DFT results

Compound, Space group, System, observed, Functional, Remark, Result
LuMgScSe4, Imma, -, -, DD-r2SCANH with spin-orbit coupling, -, DD-r2SCANH minimum direct gap minus fundamental gap 0.00 eV
Ba(OH)Cl·H2O, P21/m, -, -, r2SCAN, -, calculated E_gap 4.94 eV
CuReO4, I-4, -, -, r2SCAN, -, magnetization M 0.00 μ_B/atom
Ba11Ta4V4O31, R-3m, -, -, an optimally tuned hybrid (PBE-based), -, tuned short-range Fock exchange fraction α 23.9 %; WF spread Ω for the orbital used to tune the hybrid 1.18 Å²
TbPd4In3, Im-3m, -, -, PBE, 4f moments left out, magnetization M 0.00 μ_B/atom
Cd3AsSe4Br, P63mc, -, -, r2SCAN+D4, -, calculated E_gap 2.01 eV
CuCl4, P-1, -, -, r2SCAN+rVV10, -, magnetization M 0.00 μ_B/atom
Li5CrCl8, Cmmm, -, -, r2SCAN, -, ρ 2.32 g/cm^3; decomposition energy (negative if stable) -3 meV/atom; atomization energy per atom 3.47 eV/atom
HfMn2Rh3, P-3m1, -, -, r2SCAN, -, calculated E_gap 0.00 eV
tetragonal Sr2NiWO6, -, -, "ordered moment 1.9 μB (tetragonal B-site ordered double perovskite, for Ni, 1.5 K, neutron powder diffraction)", PBE, -, maximum local moment m_max 1.55 μB; magnetic polarization J 0.00 T; E(lowest non-FM order) − E(FM) -46 meV per magnetic atom
Ba2PdO2Cl2, I4/mmm, -, -, HSEsol, -, calculated E_gap 0.52 eV
BaZnSb, Immm, -, -, r2SCAN, -, formation enthalpy -0.82 eV/atom
MnCl2, Pnnm, -, -, r2SCAN+U, -, largest altermagnetic splitting between spin-up and spin-down bands 0.38 eV; avg. altermagnetic splitting ΔE_avg 0.090 eV; E(lowest non-altermagnetic order) − E(lowest altermagnetic order) 13.4 meV per magnetic atom
Cs2KScCl6, Fm-3m, -, -, LDA, -, cell volume per atom 29.4 Å³ per atom
Ba4Zr4Te3Se9, Pm, -, -, HSE06, -, calculated E_g^dir 0.39 eV
La3Ni, Pnma, -, -, PBE, -, magnetization M 0.00 μ_B/atom
GeNBr, Pca21, -, -, r2SCAN+rVV10, -, ρ 4.40 g/cm^3; decomposition energy (negative if stable) 0 meV/atom; atomization energy per atom 3.86 eV/atom
KInP2, P21, -, -, r2SCAN+rVV10, -, ρ 3.22 g/cm^3; atomization energy per atom 3.13 eV/atom
LiTlSe2, I-42d, -, -, r2SCAN+rVV10, -, cell volume per atom 26.8 Å³ per atom
WMn2Co4Ga, P4/mmm, -, -, r2SCAN, -, maximum local moment m_max 3.43 μB; magnetic polarization J 1.31 T; magnitude of the spin polarization at the Fermi level 85 %; E(lowest non-FM order) − E(FM) 111 meV per magnetic atom
LiTiB4, P6/mmm, -, -, r2SCAN, -, K_0 145 GPa
Ca2FeO3Cl, P4/nmm, -, -, r2SCAN+U, -, magnetization M 0.00 μ_B/atom
Cs2BaI4, Cc, -, -, r2SCAN+rVV10, -, cell volume per atom 46.8 Å³ per atom
Lu2BiO, P4/nmm, -, -, HSE06, -, cell volume per atom 21.0 Å³ per atom
delafossite CuRhO2, -, "temperature: 300, doping: 21", -, scattering in proportion to the density of states in r2SCAN, -, "Seebeck coefficient at 300 K and an electron concentration of 10²¹ cm⁻³ with a scattering rate proportional to the density of states -36 uV/K; S (p-type, 10²¹ cm⁻³, 300 K, 1/τ ∝ DOS) 139 uV/K"
Na2ZnH4, P-421c, -, -, r2SCAN, -, cell volume per atom 14.8 Å³ per atom
Mn5AsTe8, P3m1, -, -, r2SCAN+rVV10, -, magnetization M 0.00 μ_B/atom
LiVO3, R3, -, -, r2SCAN+rVV10, -, cell volume per atom 10.5 Å³ per atom
SrCrC3I4, C2/m, -, -, r2SCAN+rVV10, -, calculated E_gap 0.09 eV
Hg2OBr, C2/c, -, -, r2SCAN+rVV10, -, calculated E_gap 1.81 eV
AcNi2Sn2, C2/m, -, -, r2SCAN, -, magnetization M 0.00 μ_B/atom
AgTaS2, P63mc, -, -, r2SCAN, -, magnetization M 0.00 μ_B/atom